DFT results

We ran r²SCAN on monoclinic Li2Np2VS6 [C2/m] and found that its volume is 21 Å³/atom.

When Gd2IrPb [P4/mmm] is calculated with r²SCAN, the volume is 25 Å³/atom.

When La4Pd12P [I4mm] is calculated with r²SCAN, the volume is 18 Å³/atom.

We ran r2SCAN+rVV10 on monoclinic Cu2Br3Cl [C2/m] and found that its volume is 24 Å³/atom.

We ran r²SCAN on hexagonal Hf2PN [P63/mmc] and found that its volume is 15 Å³/atom.

We ran r2SCAN+rVV10 on monoclinic Na2TaCl6 [P21/c] and found that its volume is 24 Å³/atom.

Measurements on C2H3N3O4SZn (P-1) find a volume of 10.77 Å³/atom (291 K, diffraction). When C2H3N3O4SZn [P-1] is calculated with r2SCAN+rVV10, the volume is 10 Å³/atom.

Measurements on Sr2NiTeO6 (C2/m) find a volume of 12.33 Å³/atom (diffraction). When double perovskite Sr2NiTeO6 [C2/m] is calculated with r2SCAN+U, the volume is 12 Å³/atom.

When tetragonal Mg3Au4 [I4/mmm] is calculated with r²SCAN, the volume is 18 Å³/atom.

When monoclinic CoRh2Te4 [C2/m] is calculated with r²SCAN, the volume is 22 Å³/atom.

When rhombohedral AgRuF6 [R-3] is calculated with r²SCAN, the volume is 15 Å³/atom.

When rhombohedral CrPt2Al4 [R-3m] is calculated with r²SCAN, the volume is 15 Å³/atom.